Simulation summary

Compound	Space group	Method	Volume [Å³ per atom]	experiment
FeOsO4	No. 18	r²SCAN	10.4	-
Zn3GeO5	No. 29	r²SCAN	12.5	-
TcCCl7	P-1	r²SCAN+rVV10	23.5	-
Rb2FeAl3	No. 2	r²SCAN	39.3	-
TiMoPt2	Pmma	r²SCAN	15.2	-
Co4Pt4Ga	I4/mmm	r²SCAN	13.4	-
Hg2CdSeS2	No. 36	r²SCAN+rVV10	26.5	-
Cs35Au36	Pmm2	r²SCAN	39.8	-
aluminum arsenide (AlAs)	-	r²SCAN+rVV10	22.7	volume = 22.67 Å³/atom (diffraction)
Pt2CrTiO6	No. 65	r²SCAN+U	11.2	-
Au2SbO3	No. 2	r²SCAN+rVV10	13.4	-
AgTiVO5	No. 9	r²SCAN+rVV10	12.8	-
TiMo4Fe3	R-3m	r²SCAN	14.2	-
NaCdP	No. 194	r²SCAN	22.6	-
Ni8Pt3Zn	P4/mmm	GGA-PBEsol	11.8	-
Sr2MoO5	No. 62	r²SCAN	13.6	-